DFT results

Calculations on CsCl-type FeAl with LDA (remark: without LO-TO splitting) yield a highest phonon wavenumber at q = 0 (without LO–TO splitting) of 369 cm^-1. With PBEsol, we obtain for ZnSnS₃ (R-3, #148) (remark: doubtful) a static dielectric constant of 13. With EAM (force field), we obtain for fct FePt an average volume per atom of 13 A^3/atom. Experiment gives FePt (P4/mmm) a volume of 13.80 Å³/atom (diffraction). Calculations on half-Heusler YPdSb with evGW0@r2SCAN yield a calculated E_gap of 0.6 eV.